compound; symmetry; case; functional; remark; result; expt.
ZnCdMg2O4; #156; P3m1-ordered, unlike-pair fraction 10%; MACE-MPA-0+D3(BJ) (machine-learned potential); -; atomic volume 13.0 A^3/atom; -
MnCaSe3; #87; -; DFT-PBE; "not the ground state; doubtful: the cell's symmetry or starting geometry may have kept it from a lower structure"; "average nearest-neighbor distance 2.626 Å; minimum distance from Mn to its nearest neighbors 2.405 Å; d_max from Mn to its first coordination shell 2.407 Å"; -
WZ indium arsenide; -; +2.4% (11-20) biaxial strain; DFT (LDA); without LO-TO splitting; ω_max(Γ) 209 cm^-1; InAs (P63mc): highest zone-centre phonon 217.2 cm⁻¹ (nanostructure, 78 K, Raman scattering)
Zn2AsBr; #160; -; DFT (LDA); -; "density ρ 5.009 g cm⁻³; average nearest-neighbor distance 2.404 Å; lattice parameter along the a axis 4.060 Å; unit-cell parameter c 19.90 Å; average distance from the Zn site to the atoms in its nearest-neighbour shell 2.464 Å"; -
SnZnPAs; #25; under uniaxial strain of -0.5% in the [010] direction; rev-vdW-DF2; without LO-TO splitting; ω_max(Γ) 299 cm^-1; -
TiO2 (titanium dioxide); #137; -; hybrid DFT (HSE06); -; theoretical E_g^dir 4.048 eV; TiO2 (anatase, I41/amd): smallest direct gap 3.98 eV (experiment quoted from earlier work)
GaN (gallium nitride); -; -; HSE03; -; theoretical E_g^dir 3.009 eV; band gap 3.4 eV (2H)
gamma-silicon nitride; -; P = 1.5 GPa; GFN1-xTB (tight binding); -; atomic volume 9.0 A^3/atom; Si3N4 (P63/m) at ambient pressure: volume 10.39 Å³/atom (200 K, diffraction)
In2Sb2Se3Te3; Imm2; -3% uniaxial strain along [001]; DFT (LDA); -; "D(E) averaged from about 0.2 eV below to about 0.2 eV above E_F 0.385 states/eV per atom; E_strain 3.409 meV atom⁻¹; uniaxial tensile stress (negative in compression) -1.358 GPa"; -
Cd3Ga2SnO8; Cm; -; MACE-MPA-0 (machine-learned potential); -; "VRH shear modulus G 35.95 GPa; E_Hill 98.81 GPa; Poisson's ratio (Voigt–Reuss–Hill average) 0.374; polycrystalline longitudinal sound velocity 5.281 km s⁻¹; transverse sound velocity v_t of the polycrystalline aggregate 2.366 km s⁻¹; Debye characteristic temperature from elastic data 334.9 K"; -
GeZrO3; #221; at the lattice parameters of SnZrO3; MACE-MPA-0 (machine-learned potential); -; compression modulus 143 GPa; -
Al2GaInSb4; #115; -; PET-OMAD-S+D3(BJ) (machine-learned potential); -; compression modulus 52 GPa; -
L12 MnNi3; #221; -; TPSS; -; "D(E) averaged from about 0.2 eV below to about 0.2 eV above E_F 0.883 states/eV per atom; spin polarisation near the Fermi level 5.18 %; max. atomic spin moment m_s 3.163 μB"; ordered moment 3.18 μB (powder, for Mn, ordered, W = 0.905, neutron diffraction)
GaSc2N3; #71; -; hybrid DFT (HSE06); -; theoretical bandgap energy 2.01 eV; -
VAlSi2S2; #99; -; SevenNet-l3i5 (machine-learned potential); without LO-TO splitting; ω_max(Γ) 409 cm^-1; -
Sn4ZrS10; #164; -; vdW-DF; -; formation energy -0.77 eV/atom; -